Benchmark for ErMn2O5 (Pbam)

Volume
- calculated, r2SCAN: 10.65 Å³/atom
- calculated, r2SCAN+U: 10.75 Å³/atom
- calculated, HSE06: 10.67 Å³/atom
- experiment: 10.78 Å³/atom (diffraction)

Density
- calculated, r2SCAN+U: 6.9 g/cm³
- calculated, HSE06: 6.95 g/cm³
- calculated, r2SCAN: 6.96 g/cm³
- experiment: 6.81 g/cm³ (X-ray)